| Compound | Space group | System | Theory | Result | measured |
|---|---|---|---|---|---|
| CaLaN | No. 156 | - | r²SCAN+rVV10 | net magnetization 0.0 μB/atom | - |
| bcc Li | - | - | GGA-PBE | v<sub>L</sub> 5.91 km s⁻¹; transverse acoustic velocity 2.81 km s⁻¹; T<sub>D</sub> 305 K | longitudinal speed of sound 5.48 km/s (polycrystal, 295 K, ultrasonic pulse-echo), transverse speed of sound 2.82 km/s (β (bcc, A2)), Debye temperature 344 K (bcc) |
| Sc6TeO12 | R-3 | Sc on Te's site, in the growth that favours it most | r²SCAN with HSE06 band edges | defect formation energy E^f for a mid-gap Fermi level 1.47 eV | - |
| anorpiment (As<sub>2</sub>S<sub>3</sub>) | No. 2 | mobile electrons | r²SCAN + spin-orbit coupling | maximum PF/τ at 900 K 25 ×10¹⁰ W/(m K² s) | - |